DFT results

1. SrCeO3 (P3m1): SevenNet-0 (machine-learned potential) formation energy -3.15 eV/atom; vs experiment: SrCeO3 (Pnma): formation enthalpy = -1687 kJ/mol, or -3.497 eV/atom (298.15 K, solution calorimetry in HCl + KI)
2. orthorhombic InGaAlP3 (Imm2, no. 44): LDA hole mass (harmonic mean over directions) 0.225 m_e
3. Ba4Hf3ZrS12 (P-1), -1% uniaxial strain along [001]: PBEsol volume 23.8 Å³/atom
4. cubic perovskite PbSnO3 (Pm-3m): PBEsol volume 13.5 Å³/atom; vs experiment: PbSnO3 (Fd-3m): volume = 15.39 Å³/atom (diffraction)